{"compound": "TaNO", "space_group": "I41md", "system": "(001) biaxial strain, ε = -0.75%", "method": "HSE06", "computed min. direct gap [eV]": 3.077, "measured": "unstrained TaNO (C2/m): smallest direct gap = 2.59 eV (powder, optical)"}
{"compound": "BaV2PdO8", "space_group": "P-3", "system": "+2% biaxial strain in the (11-20) plane", "method": "HSE06", "computed min. direct gap [eV]": 3.424}
{"compound": "KNaZn2Sb2", "space_group": "P-3m1", "method": "PBE0-1/3", "computed min. direct gap [eV]": 2.622}
{"compound": "gamma-InSe", "space_group": "R3m", "system": "-2.4% uniaxial strain along [11-20], other dimensions held", "method": "mTASK", "remark": "doubtful: the run may have ended in a false, metastable or unconverged electronic or spin state", "computed min. direct gap [eV]": 1.798, "measured": "unstrained InSe (rhombohedral, R3m): smallest direct gap = 1.35 eV"}
{"compound": "MgCdZn2O4", "space_group": "I-4m2", "method": "HSE06", "computed min. direct gap [eV]": 3.602}
{"compound": "RbHgScF6", "space_group": "P312", "system": "uniaxially strained by +2.4% along [11-20], zero transverse strain", "method": "HSE06", "computed min. direct gap [eV]": 5.369}
{"compound": "Sr3Ca3GeO8", "space_group": "C2/m", "system": "(001) biaxial strain, ε = +1.5%", "method": "HSE06", "computed min. direct gap [eV]": 3.663}
{"compound": "Ga2AlAs3", "space_group": "I-4m2", "system": "(001) biaxial strain, ε = +2%", "method": "HSE06", "computed min. direct gap [eV]": 1.437}